Computed values

* LiHfSiAs (space group P4/nmm): DFT-r2SCAN density 7.32 g/cm³, energy above competing phases 18 meV/atom, cohesive energy 4.68 eV/atom, states at Fermi level 0.16 per eV per atom
* TiMoSn (space group Cmcm): DFT-r2SCAN (remark: the magnetic order is undecided) largest atomic moment 0.19 μB, magnetisation 0.05 T, size of the spin polarisation at Fermi level 11 %, lead of parallel spins over the best other order 1.8 meV per magnetic atom
* HfW₂B₄ (space group Immm), wavelength: 450, thickness: 10: DFT-PBEsol reflectance at 450 nm 52 %, plasmonic quality −ε1/ε2 at 450 nm 0.14, lightness L* 80, redness a* -3, yellowness b* 4, chroma C* 5
* ZrAuAl (space group Pnma): DFT-r2SCAN magnetic moment 0.2 μB/atom
* LiAuO2 (space group C2/m): DFT-HSE06 computed band gap 3.0 eV
* CsIClF (space group P4mm): DFT-r2SCAN density 3.75 g/cm³, cohesive energy 2.66 eV/atom
* chalcopyrite CuAlS₂ (space group I4̄2d), carriers: electrons: a thermal average over PBEsol's bands (fitted to HSE06's) electrons' conductivity mass on HSE06's bands 0.364 mₑ
* AgC₄N₃ (space group R3̄c): DD-r2SCANH with spin-orbit coupling excess of the least direct gap over the band gap by DD-r2SCANH 0.00 eV
* chalcopyrite CdSnP₂ (space group I4̄2d): DFT (LDA) formation energy -0.1 eV/atom [experiment: formation enthalpy -89.8 kJ/mol]
* KSnAs (space group P6₃mc): r2SCAN+rVV10 density 4.16 g/cm³, energy above competing phases -36 meV/atom, cohesive energy 2.99 eV/atom
* Ag₂ZnTeI₂ (space group P6₃mc): r2SCAN+rVV10, averaged at 300 K mean hole mass 1.02 mₑ
* Ba₃SrB₈S₁₆ (space group P222): DFT-r2SCAN volume 21 Å³/atom
* Nb5Mo2Re (space group P4/mmm): phonons alone in PBEsol, at 300 K mean free path of electrons at 300 K 11.6 nm
* thortveitite-type Lu₂Si₂O₇: DFT-r2SCAN magnetic moment 0.0 μB/atom
* AgLa₂PaO₆ (space group R3̄m), temperature: 300: Boltzmann equation in PET-MAD, on a structure that the potential relaxed and DFT didn't mean lattice thermal conductivity at 300 K by the Boltzmann equation in a learned potential 6.96 W/(m K), mean lattice thermal conductivity with one isotope of each element at 300 K by the Boltzmann equation in a learned potential 7.02 W/(m K), mean width of the phonons, as a share of their frequency, at 300 K by the Boltzmann equation in a learned potential 2.6 %, share of the lattice thermal conductivity that is tunnelling between modes at 300 K by the Boltzmann equation in a learned potential 5 %, share of the heat-carrying phonons' scattering that is by four-phonon collisions at 300 K by the Boltzmann equation in a learned potential 6 %, free path beyond which half of the heat is carried at 300 K by the Boltzmann equation in a learned potential 40.1 nm
* Ca₃Cu₂O₄Br₂ (space group I4/mmm): DFT-r2SCAN width of the clear window above the lowest plasmon 0.00 eV, width of the hyperbolic range of photon energy 1.10 eV, chroma C* 14, lightness L* 36, redness a* 13, yellowness b* 3
* MgZnTe2 (space group F-43m): DFT-r2SCAN magnetic moment 0.0 μB/atom
* Li₂ThP₂ (space group P3̄m1): DFT-r2SCAN computed band gap 1.6 eV
* LiAu₂Al (space group Fm3̄m): DFT-r2SCAN magnetic moment 0.0 μB/atom
* orthorhombic perovskite PrInO₃: DFT-r2SCAN formation energy -2.7 eV/atom
* Bi₂Se₃ (space group Imm2): r2SCAN+rVV10 density 7.12 g/cm³, cohesive energy 3.00 eV/atom [experiment: Bi2Se3 (R-3m): density 7500 kg/m³, cohesive energy 2.62 eV per atom (heats of formation)]
* CaTiN₂ (space group P4/nmm): DFT-HSE06 formation energy -1.5 eV/atom
* Hg2MoTe2O8 (space group C2/c): DFT-HSE06 computed band gap with spin-orbit coupling 4.40 eV, energy above competing phases 17 meV/atom
* K₃Na₃H₂Te₂ (space group R3̄m): DFT-HSE06 computed band gap 3.5 eV
* Ag₃Ga (space group Pmmn): isotropic Eliashberg theory in r2SCAN superconducting temperature by isotropic Eliashberg theory 0.6 K
* AuSnSb (space group P213): DFT-r2SCAN magnetic moment 0.0 μB/atom
* YCuSeS (space group P3m1): DFT-r2SCAN volume 22 Å³/atom
* Tl2SrF4 (space group P-3m1): DFT-r2SCAN highest vibration at Γ, without the longitudinal shift 319 cm⁻¹, strongest Raman line between 120 and 400 cm⁻¹ 183 cm⁻¹, scattering efficiency of the strongest Raman line between 120 and 400 cm⁻¹ 42.0 10⁻⁹ per cm and steradian, scattering efficiency of all the Raman lines between 120 and 400 cm⁻¹, longitudinal ones aside 88.1 10⁻⁹ per cm and steradian, share of the strongest Raman line between 120 and 400 cm⁻¹ in the spectrum's area 24 %
* AgSeS (space group Pmn21): DFT-r2SCAN computed band gap 0.0 eV
* ZnB₂N₂ (space group P3̄m1): r2SCAN+rVV10 formation energy -1.1 eV/atom
* LaNiSi (space group I4₁md): linear response in PBEsol electron-phonon coupling λ 0.67 [experiment: electron–phonon coupling constant 0.48 (polycrystal, by McMillan's formula, from Tc and the calorimetric Debye temperature)]
* CaMgSn₂O₆ (space group R3), carriers: electrons: a thermal average over PBEsol's bands (fitted to HSE06's) electrons' conductivity mass on HSE06's bands 0.349 mₑ